MoSe<sub>2</sub>Te<sub>4</sub>Ti<sub>2</sub> (P3m1, trigonal), on the lattice of W2MoSe2Te4 by r²SCAN+rVV10 → density of electronic states g(E) within roughly 0.2 eV on either side of the Fermi level 0.521 states/eV per atom
β-MoB (Cmcm) by r²SCAN+D3(BJ)-ATM (remark: doubtful: the k-mesh, or the interpolation on it, may be too coarse) → density of electronic states g(E) within roughly 0.2 eV on either side of the Fermi level 0.425 states/eV per atom, avg. Fermi velocity v<sub>F</sub> 6.000 10⁵ m/s
tungsten carbide (P4/nmm, tetragonal), +2.25% biaxial strain in the (100) plane by MS2 → density of electronic states g(E) within roughly 0.2 eV on either side of the Fermi level 0.473 states/eV per atom, avg. Fermi velocity v<sub>F</sub> 7.260 10⁵ m/s
Co-Ni compound Co<sub>3</sub>Ni (P6<sub>3</sub>/mmc, hexagonal), -1.6% uniaxial strain along [1-100] by DFT (PBEsol) → density of electronic states g(E) within roughly 0.2 eV on either side of the Fermi level 0.674 states/eV per atom, spin polarisation in the vicinity of the Fermi level -53.89 %, highest spin magnetic moment among all atomic sites 1.618 Bohr magnetons, strain energy E<sub>s</sub> 2.752 meV atom⁻¹, σ<sub>uniaxial</sub> (tensile > 0) -5.454 GPa
Mg-Ir-Au compound Mg<sub>3</sub>IrAu<sub>2</sub> (P4/mmm, tetragonal) by MN15-L → density of electronic states g(E) within roughly 0.2 eV on either side of the Fermi level 0.261 states/eV per atom
TiRh2Ga (Fm-3m) by r²SCAN-L → density of electronic states g(E) within roughly 0.2 eV on either side of the Fermi level 0.841 states/eV per atom, avg. Fermi velocity v<sub>F</sub> 2.468 10⁵ m/s
calcium iridium arsenide Ca<sub>2</sub>Ir<sub>3</sub>As<sub>4</sub> (P4mm, tetragonal) by PBEsol+SOC → density of electronic states g(E) within roughly 0.2 eV on either side of the Fermi level 0.406 states/eV per atom
Ni-Cu-Pt-Al compound Ni<sub>2</sub>Cu<sub>3</sub>Pt<sub>3</sub>Al<sub>2</sub> (Pm, monoclinic), on the lattice of Ni2Cu3Ag3Al2 by DFT (r2SCAN) → density of electronic states g(E) within roughly 0.2 eV on either side of the Fermi level 0.513 states/eV per atom, spin polarisation in the vicinity of the Fermi level -23.99 %, highest spin magnetic moment among all atomic sites 0.910 Bohr magnetons
Ru-Mo-Ni-Al compound Ru<sub>2</sub>MoNiAl<sub>4</sub> (P4mm, tetragonal) by HSEsol → density of electronic states g(E) within roughly 0.2 eV on either side of the Fermi level 0.370 states/eV per atom
Ni-Au compound NiAu (R-3m, rhombohedral), on the lattice of PdAu by DFT (LDA) → density of electronic states g(E) within roughly 0.2 eV on either side of the Fermi level 1.465 states/eV per atom, avg. Fermi velocity v<sub>F</sub> 2.610 10⁵ m/s, spin polarisation in the vicinity of the Fermi level -70.09 %, highest spin magnetic moment among all atomic sites 0.495 Bohr magnetons
K3OsS4 (I4/mmm), on the lattice of Rb3OsS4 by DFT (LDA) → density of electronic states g(E) within roughly 0.2 eV on either side of the Fermi level 0.935 states/eV per atom, highest spin magnetic moment among all atomic sites 0.000 Bohr magnetons
titanium cobalt palladium silicide Ti<sub>2</sub>CoPd<sub>2</sub>Si<sub>4</sub> (P-3m1, trigonal), +1.6% uniaxial strain along [11-20], other dimensions held by v2-sregTM → density of electronic states g(E) within roughly 0.2 eV on either side of the Fermi level 0.607 states/eV per atom
iron magnesium selenide FeMgSe (P-3m1, trigonal) by r²SCAN+D3(BJ)+SOC → density of electronic states g(E) within roughly 0.2 eV on either side of the Fermi level 0.410 states/eV per atom, highest spin magnetic moment among all atomic sites 2.746 Bohr magnetons, largest single-atom μ<sub>orb</sub> (magnitude) 0.046 Bohr magnetons
Mn-Co-Pd-Pt compound MnCo<sub>2</sub>Pd<sub>4</sub>Pt (Fmm2, orthorhombic) by v2-sregTM → density of electronic states g(E) within roughly 0.2 eV on either side of the Fermi level 0.698 states/eV per atom, spin polarisation in the vicinity of the Fermi level -57.53 %, highest spin magnetic moment among all atomic sites 3.875 Bohr magnetons
ordered W<sub>3</sub>Te<sub>0.5</sub>S<sub>1.5</sub> (Amm2, orthorhombic) by rev-vdW-DF2 → density of electronic states g(E) within roughly 0.2 eV on either side of the Fermi level 0.699 states/eV per atom
ordered RuIn<sub>0.2</sub>Al<sub>0.8</sub> (P4/mmm, tetragonal), on the lattice of Fe5InAl4 by DFT (PBEsol) → density of electronic states g(E) within roughly 0.2 eV on either side of the Fermi level 0.744 states/eV per atom
L10 NiPt (P4/mmm), +1.5% shear strain between [001] and [100] by r²SCAN+SOC → density of electronic states g(E) within roughly 0.2 eV on either side of the Fermi level 1.032 states/eV per atom, highest spin magnetic moment among all atomic sites 0.888 Bohr magnetons, largest single-atom μ<sub>orb</sub> (magnitude) 0.096 Bohr magnetons [expt.: unstrained Ni0.5Pt0.5 (alloy, Fm-3m): ordered moment = 0.28 μB (for Ni, magnetic diffuse neutron scattering)]
Hf3Ta2Co2 (C2/m) by SOGGA11 → density of electronic states g(E) within roughly 0.2 eV on either side of the Fermi level 0.811 states/eV per atom
Ti-Mo compound Ti<sub>3</sub>Mo<sub>5</sub> (P4/mmm, tetragonal), -1.2% biaxial strain in the (110) plane by hybrid DFT (HSE06) → density of electronic states g(E) within roughly 0.2 eV on either side of the Fermi level 0.879 states/eV per atom, strain energy E<sub>s</sub> 2.429 meV atom⁻¹, average in-plane stress (σ<sub>xx</sub> + σ<sub>yy</sub>)/2 (tensile > 0) -2.682 GPa
epsilon-dititanium nitride by DFT (r2SCAN) → density of electronic states g(E) within roughly 0.2 eV on either side of the Fermi level 0.454 states/eV per atom
lead zinc sulfide PbZnS<sub>2</sub> (P4/mmm, tetragonal), on the lattice of PbZnSe2 by N12-SX → density of electronic states g(E) within roughly 0.2 eV on either side of the Fermi level 0.127 states/eV per atom
V-Fe compound V<sub>7</sub>Fe (I4/mmm, tetragonal) by hybrid DFT (HSE06) → density of electronic states g(E) within roughly 0.2 eV on either side of the Fermi level 0.746 states/eV per atom
palladium niobium sulfide PdNb<sub>2</sub>S<sub>6</sub> (C2/m, monoclinic), -2% uniaxial strain along [010] by r²SCAN+D3(BJ) → density of electronic states g(E) within roughly 0.2 eV on either side of the Fermi level 0.162 states/eV per atom, strain energy E<sub>s</sub> 4.166 meV atom⁻¹, σ<sub>uniaxial</sub> (tensile > 0) -3.453 GPa
Rh2Cu2WNb (Imm2) by DFT (PBEsol) → density of electronic states g(E) within roughly 0.2 eV on either side of the Fermi level 0.998 states/eV per atom